DFT results

Mg5HgO6 [P2/m]
functional: MS2
electron effective mass m*: 0.29 m_e

Sc4YN5 [C2/m, no. 12], (001) plane strained biaxially by +2%
functional: PBE0
theoretical min. direct gap: 2.525 eV

ZnMg2O3 [P-3m1, no. 164], (0001) plane strained biaxially by -1%
functional: rSCAN
theoretical VBM–CBM gap: 4.18 eV

LiCs2SbI6 [Fm-3m, no. 225], (001) plane strained biaxially by -0.75%
functional: DFT (PBEsol)
remark: doubtful
hole effective mass mh* harmonically averaged over directions: 0.835 m_e

PdCoSi [P-62m, no. 189], spin-unpolarized
functional: DFT (PBEsol)
density of states within about 0.4 eV of the Fermi energy: 0.863 states/eV per atom
energy relative to the ferromagnetically initialized state: 4.06 meV per Co atom

SnMoS4 [Imma]
functional: DFT (PBE)
remark: doubtful: it includes the strain energy of another functional's geometry
ΔHf: -0.42 eV/atom

CoFe7 [P2/m, no. 10], (100) plane strained biaxially by -0.8%
functional: DFT (PBE)
volume: 11.4 Å3/atom

Zr3Hf3CN5 [Cm, no. 8], ε_[100] = +1%, uniaxial
functional: DFT (PBE)
longest N–neighbour distance in the first coordination sphere: 2.362 Å
mean transverse normal strain: -0.244 %

HgHf2N2 [P4mm, no. 99]
functional: DFT (PBEsol)
theoretical VBM–CBM gap: 0.00 eV

Ta2O5 [Pmmn, no. 59], (100) plane strained biaxially by -1.5%
functional: PET-OMAD-S (machine-learned potential)
remark: doubtful
energy relative to the unstrained structure: 9.471 meV per atom
average of the two in-plane principal stresses (tension taken as positive): -7.443 GPa

MgCd3Zn2O6 [Cm], -0.8% biaxial strain in the (001) plane
functional: DFT (PBE)
volume: 14.3 Å3/atom

Sr2HfSnO6 [P4/mmm], at 6 GPa
functional: PBE0@PBE
theoretical min. direct gap: 6.665 eV

ordered Sn0.125Ge0.125Si0.75 [R3m, no. 160]
functional: B3PW91
theoretical VBM–CBM gap: 1.23 eV

FePb2Se2Te [P3m1, no. 156]
functional: vdW-DF-cx
theoretical VBM–CBM gap: 0.00 eV

AgCrS2 [R3m]
functional: DFT (r2SCAN)
unit-cell edge length a: 3.528 Å
lattice constant c: 20.36 Å
ρ_calc: 5.085 g/cm^3
average nearest-neighbor distance ⟨dNN⟩: 2.408 Å
minimum first-shell distance around Cr: 2.389 Å
longest Cr–neighbour distance in the first coordination sphere: 2.445 Å
measured: a = 3.498, c = 20.537 Å (rhombohedral, 300 K, hexagonal setting, neutron powder diffraction)

NaSrTa2O6 [Cmmm], +2% biaxial strain in the (001) plane
functional: PET-OMAD-S (machine-learned potential)
remark: doubtful
volume: 13.0 Å3/atom